KBS₂ (space group R3̄c) / DFT-HSE06 / calculated VBM–CBM gap 3.72 eV
In₃LaO₆ (space group R3̄) / DFT-HSE06 / formation enthalpy -2.06 eV/atom
Ge₂TeSe (space group R3m) / r2SCAN with independent particles and G0W0's gap, at long wavelengths / Δn(ω→0) in the IPA 1.004 / index of refraction n(λ → ∞) at the independent-particle level 4.32
Tl₂Se₄Cl (space group C2) / r2SCAN+rVV10 / volume per atom 30.1 Å³ per atom
Y₅Ca₃As₄ (space group R3̄m), element: Ca / PBEsol, harmonic / lowest Γ-point optical phonon frequency (PBEsol, negative if imaginary) 38 cm-1 / ω_max(Γ) (PBEsol, no NAC) 217 cm-1 / lowest cell-doubling zone-boundary phonon frequency from PBEsol (imaginary frequencies given as negative) 10 cm-1 / largest imaginary phonon frequency from PBEsol (shown as negative, 0 if none) 0 cm-1 / upper edge of the PBEsol phonon spectrum 217 cm-1 / average phonon wavenumber in GGA-PBEsol 141 cm-1
TiO2 (space group C2/m) / DFT-PBEsol / formation enthalpy -3.08 eV/atom [lab value: TiO2 (phase not stated): formation enthalpy = -944.7 kJ/mol (298 K)]
AgBaLiSe₂ (space group P3m1) / r2SCAN+rVV10 / net spin moment 0.00 μB/atom
Ni₂YGe₂ (space group I4/mmm) / r2SCAN+rVV10 / crystallographic density Dx 7.42 g cm⁻³ / energy above the convex hull of competing phases -45 meV atom⁻¹ / cohesive energy per atom 5.19 eV/atom / DOS(EF) 0.60 per eV per atom
RhRu₃Ta₂B₄ (space group P1) / DFT-r2SCAN / formation enthalpy -0.55 eV/atom
SeSBr₂ (space group Cc) / r2SCAN+rVV10 / m*_DOS,e 2.86 m0 / lightest principal electron mass 1.47 m0 / heaviest principal electron mass 8.52 m0 / vertical energy gap from the conduction band edge to the next band up 0.07 eV / hole DOS mass 3.50 m0 / smallest principal effective mass of holes 0.51 m0
GaNaCs₂As₂ (space group Ibam) / vdW-DF3-opt2 / crystallographic density Dx 4.56 g cm⁻³
SnGaSr (space group P6₃/mmc) / r2SCAN+rVV10 / volume per atom 27.9 Å³ per atom [lab value: volume = 27.91 Å³/atom (diffraction)]
VTa₂Li₃O₉ (space group P3c1) / DFT-r2SCAN / crystallographic density Dx 6.32 g cm⁻³ / energy above the convex hull of competing phases 44 meV atom⁻¹ / cohesive energy per atom 6.16 eV/atom
VNbNa₂O₆ (space group R3) / PBEsol, of the electrons alone, at long wavelengths / optical index n 2.104 / linear birefringence 0.526
SnCsIBr₂ (space group P4/mbm) / r2SCAN+rVV10 (remark: without LO-TO splitting) / highest phonon wavenumber at q = 0 (without LO–TO splitting) 149 cm-1
MgI₃SCN (space group Pmn2₁) / r2SCAN, of the electrons alone / linear birefringence 0.994 / optical index n 2.154
Si2IBr (space group P3m1) / r2SCAN+rVV10 / crystallographic density Dx 3.78 g cm⁻³ / energy above the convex hull of competing phases 86 meV atom⁻¹ / cohesive energy per atom 3.46 eV/atom
GaAu (space group Pnma) / DFT-r2SCAN / spectrally averaged (700–1350 nm) volume-normalised absorption of a small nanosphere in water 2.9 μm² per μm³ / spectrally averaged (400–700 nm) volume-normalised absorption of a small nanosphere in water 9.2 μm² per μm³
TiZnN₂ (space group Pmc2₁) / DFT-r2SCAN / calculated VBM–CBM gap 2.55 eV
ZnCdNa₂P₂ (space group Pmmn) / DFT-HSE06 / volume per atom 21.7 Å³ per atom
Tc₂NbGe (space group Cmcm) / DFT-r2SCAN / volume per atom 14.9 Å³ per atom
AlIn₃Pt₂ (space group I4̄2d) / DFT-PBEsol / formation enthalpy -0.15 eV/atom
K₂B₆H₆ (space group Fm3̄m) / DFT-r2SCAN / crystallographic density Dx 1.46 g cm⁻³ / energy above the convex hull of competing phases 33 meV atom⁻¹ / cohesive energy per atom 4.13 eV/atom
SbBO₃ (space group Pc) / DFT-HSE06 / calculated smallest direct gap 5.02 eV